Computed values

crystal  symmetry  case  functional  remark  result  experiment
PdAg3Co2Sn2  Pm  -  PET-OMat-S (machine-learned potential)  -  isotropic shear modulus μ (Hill approximation) 25.10 GPa; polycrystalline Young's modulus (Hill) 69.43 GPa  -
PdAuSn8  C222  +1.5% biaxial strain in the (001) plane  DFT-PBE  -  calculated band gap 0.00 eV  -
Na4SeSO8  F222, No. 22  uniaxial [100] strain of -3.6%  PET-OMat-S (machine-learned potential)  -  cell volume per atom 13.7 Å³ per atom  -
CuTaCo2  P4/mmm  -  r2SCAN+rVV10  -  magnetic moment per atom 0.26 Bohr magnetons per atom  -
Sn$_{3}$CGe$_{2}$  #156  -  DFT-PBEsol  -  bulk modulus B 64 GPa  -
Cd6SSe3Te2  C2/m  -  DFT (LDA)  -  E$_{form}$ -0.39 eV/atom  -
VSeTe  -  2D sheet, uniaxial ΔL/L$_{0}$ = +3% along the in-plane direction orthogonal to a shortest lattice vector  DFT-PBE  -  magnetic moment per atom 0.31 Bohr magnetons per atom  -
Sc$_{3}$Al$_{2}$InN$_{6}$  #157  -  r2SCANh  -  calculated band gap 3.30 eV  -
TlAlF4  I4/mcm  -0.75% biaxial strain in the (110) plane  PW91  doubtful  hole effective mass (harmonic mean over directions) 1.305 m₀  -
hcp elemental lithium  -  -  DFT-PBEsol  -  DOS near E$_{F}$ (about ±0.4 eV) 0.469 states/eV per atom; isotropic shear modulus μ (Hill approximation) 4.49 GPa; polycrystalline Young's modulus (Hill) 12.14 GPa; energy relative to bcc -5.30 meV per atom; longitudinal wave velocity of the polycrystalline aggregate 5.866 km/s  Li (Im-3m): shear modulus 4.22 GPa; Li (bcc, Im-3m): longitudinal speed of sound 6030 m/s (293 K); Li (β (bcc, A2), Im-3m): Young's modulus 11.4 GPa
Mg2CdZnO4  P3m1  -1% biaxial strain in the (11-20) plane  DFT-PBEsol  -  lowest Γ-point phonon frequency excluding acoustic modes (imaginary reported as negative) 52.87 cm-1  -
silicon(IV) oxide  #9  -  PBE+D3  -  electron effective mass 0.83 m₀  SiO2 (amorphous): electron mass 0.5 m_e (film, tunnelling effective mass, thermally grown thin oxide, Fowler-Nordheim tunnelling)
InAl$_{2}$As$_{2}$P  #156  -  HSE06+D3(BJ)  -  calculated band gap 2.15 eV  -
NbWMo2Se8  P-6m2  -  rVV10  -  cell volume per atom 21.7 Å³ per atom  -
SnGe4Te5  Cm  +2.4% biaxial strain in the (001) plane, other dimensions held  DFT-PBE  -  total energy per atom referenced to zero strain 9.303 meV per atom; mean biaxial stress (tension positive) 2.098 GPa  -
Pb$_{3}$LaTa$_{3}$O$_{12}$  #160  -  WC  doubtful: it includes the strain energy of another functional's geometry  E$_{form}$ -2.45 eV/atom  -
GeSi$_{5}$  #119  -  GFN1-xTB (tight binding)  -  lowest Γ-point phonon frequency excluding acoustic modes (imaginary reported as negative) 95.89 cm-1  -
TiNb$_{3}$Ru$_{4}$  #123  -  SevenNet-0 (machine-learned potential)  -  bulk modulus B 231 GPa  -
CsRu$_{2}$O$_{6}$  #227  -  MACE-MPA-0 (machine-learned potential)  -  longitudinal wave velocity of the polycrystalline aggregate 5.790 km/s; polycrystalline shear wave velocity 3.176 km/s; elastic Debye temperature θ$_{D}$ 425.4 K  -
hafnium zirconate  #115  -  r2SCAN0  -  calculated band gap 7.07 eV  -
Hf$_{3}$ZrO$_{8}$  #38  [001] axis strained uniaxially by +3%  GW (G0W0 from PBE)  -  calculated minimum vertical band gap 6.156 eV  -
Zr$_{3}$Si$_{3}$P$_{8}$  #174  P = 10 GPa  PET-OMat-S (machine-learned potential)  -  cell volume per atom 17.2 Å³ per atom  -
Li2CrO3  Cc  -  HSEsol  -  magnetic moment per atom 0.33 Bohr magnetons per atom  -
Ruddlesden-Popper Ba$_{3}$Zr$_{2}$S$_{7}$  #139  -1.6% equibiaxial strain in (001)  DFT-PBE  -  cell volume per atom 26.4 Å³ per atom  unstrained Ba3Zr2S7 (I4/mmm): volume 26.55 Å³/atom (295 K, diffraction)